{"formula": "tetragonal Ba₂MgGe₂O₇", "sg": "P-42₁m", "xc": "r2SCAN meta-GGA", "bulk modulus [GPa]": 81}
{"formula": "cubic EuTiO₃", "sg": "Pm-3m", "xc": "r2SCAN meta-GGA", "bulk modulus [GPa]": 196, "measured": "bulk modulus = 180.9 GPa (cubic perovskite, powder, 300 K, high-pressure x-ray diffraction)"}
{"formula": "monoclinic Ti₅Te₈", "sg": "C2/m", "xc": "r2SCAN meta-GGA", "bulk modulus [GPa]": 47}
{"formula": "PbBi", "sg": "P-6m2", "xc": "r2SCAN meta-GGA", "bulk modulus [GPa]": 49}
{"formula": "cubic Cu₂TiAl", "sg": "Fm-3m", "xc": "r2SCAN meta-GGA", "bulk modulus [GPa]": 150}
{"formula": "Zn2SnSiN4", "sg": "Pmn21", "xc": "r2SCAN meta-GGA", "bulk modulus [GPa]": 181}
{"formula": "hexagonal CuZn₃", "sg": "P6₃/mmc", "xc": "r2SCAN meta-GGA", "bulk modulus [GPa]": 116}
{"formula": "monoclinic ZnBe₂Se₃", "sg": "Cc", "xc": "r2SCAN meta-GGA", "bulk modulus [GPa]": 74}
{"formula": "Ba3Sn2O7", "sg": "I4/mmm", "xc": "r2SCAN meta-GGA", "bulk modulus [GPa]": 125}
{"formula": "cubic Ca₃AsBr₃", "sg": "Pm-3m", "xc": "r2SCAN meta-GGA", "bulk modulus [GPa]": 38}
{"formula": "trigonal YAl₂Si₂", "sg": "P-3m1", "xc": "r2SCAN meta-GGA", "bulk modulus [GPa]": 83}
{"formula": "hexagonal ordered Hf₀.₅Zr₀.₅", "sg": "P-6m2", "xc": "r2SCAN meta-GGA", "bulk modulus [GPa]": 103}
{"formula": "LaNi2Al5", "sg": "Immm", "xc": "r2SCAN meta-GGA", "bulk modulus [GPa]": 102}
{"formula": "orthorhombic CrO₃", "sg": "Ama2", "xc": "r2SCAN+rVV10", "bulk modulus [GPa]": 23}
{"formula": "orthorhombic BaSc₂Te₄", "sg": "Pnma", "xc": "r2SCAN meta-GGA", "bulk modulus [GPa]": 46}
{"formula": "tetragonal Zr₃SiO₈", "sg": "I-42m", "xc": "r2SCAN meta-GGA", "bulk modulus [GPa]": 228}